## Al4NP2As [Pm]
PBEsol results
lowest optical phonon frequency at Γ (imaginary shown as negative): 76.55 cm⁻¹

## HgBi2O4 [C2/m]
PBEsol results
total (electronic + ionic) dielectric constant: 20.7

## ZnBe$_4$S$_2$Se$_3$ [I-4m2, No. 119]
SevenNet-l3i5 (machine-learned potential) results
cell volume per atom: 17.4 Å³/atom

## IrIn$_2$BiO$_8$ [Cmmm, No. 65], -0.8% biaxial strain in the (001) plane
PBEsol results
cell volume per atom: 12.6 Å³/atom

## ScCuSO [R3m, No. 160]
PBEsol results
cell volume per atom: 16.1 Å³/atom

## Sn3Hg3S2Te4 [Pm]
PBEsol results
theoretical band-gap energy: 0.00 eV

## ordered Hg$_{0.25}$Zn$_{0.75}$S$_{0.75}$Te$_{0.25}$ [R3m, No. 160], +0.8% biaxial strain in the (0001) plane
r²SCAN results
elastic strain energy: 0.965 meV per atom
average in-plane stress (tensile positive): 0.895 GPa

## ordered CdGeAs$_{1.5}$P$_{0.5}$ [C2, No. 5]
r²SCAN results
cell volume per atom: 24.6 Å³/atom

## zirconium dodecaboride [Fm-3m, No. 225]
r²SCAN results
remark: without LO-TO splitting
top zone-centre optical mode: 1097 cm⁻¹
experiment: highest zone-centre phonon = 1090 cm⁻¹ (single crystal, polarised Raman scattering)

## Ca$_4$As$_2$HBr [R3m, No. 160], R3m order with 30% unlike pairs
PBEsol results
remark: doubtful: the cell's symmetry or starting geometry may have kept it from a lower structure
configurational energy relative to the ordered R-3m structure containing 40% unlike pairs: 105.2 meV per atom

## VSnSe$_3$Te [C2/m, No. 12], on the lattice of VPtSe3Te
r2SCAN+rVV10 results
electronic density of states near the Fermi level (within about 0.4 eV): 0.487 states/eV per atom
degree of spin polarisation around E$_F$: 43.68 %
largest local magnetic moment (spin contribution): 1.708 μB

## selenious anhydride [Fdd2, No. 43]
PET-OMAD-S (machine-learned potential) results
cell volume per atom: 13.9 Å³/atom
experiment: SeO2 (P42/mbc): volume = 14.58 Å³/atom (139 K, diffraction)

## CoPd [Pnma, No. 62]
PBEsol results
electronic density of states near the Fermi level (within about 0.2 eV): 1.017 states/eV per atom
degree of spin polarisation around E$_F$: -71.10 %
largest local magnetic moment (spin contribution): 1.930 μB
experiment: CoPd (phase not stated): ordered moment = 2 μB (for Co, neutron diffraction)

## C$_{10}$H$_6$Te$_2$ [P-1, No. 2], -3.6% biaxial strain in the (001) plane
HSE06+D3 results
cell volume per atom: 12.4 Å³/atom
experiment: unstrained C10H6Te2 (P-1): volume = 13.11 Å³/atom (298 K, diffraction)

## D023 MnPd3 [I4/mmm], -4.5% biaxial strain in the (001) plane, other dimensions held
r²SCAN results
magnetic moment: 1.20 Bohr magnetons per atom

## CoSe [P42/mmc]
MS0 results
electronic density of states near the Fermi level (within about 0.2 eV): 0.800 states/eV per atom
avg. Fermi velocity v$_F$: 3.299 10⁵ m/s